PBEsol predicts that Hf1 N3 Ti1 Zr1 (P3m1) (biaxial ε∥ = +1.2%, (0001) plane) has a cell volume per atom of 11.0 Å^3/atom.

PBE predicts that C4 Co4 Zr1 (P4_2/nmc) has a cell volume per atom of 8.9 Å^3/atom.

r²SCAN+rVV10 predicts that 1T-PtSe2 has a cell volume per atom of 21.3 Å^3/atom. Measurements on it find a volume of 20.18 Å³/atom (diffraction).

PET-OMAD-S (machine-learned potential) gives Al1 As1 N1 Sb1 (P3m1) a cell volume per atom of 20.5 Å^3/atom.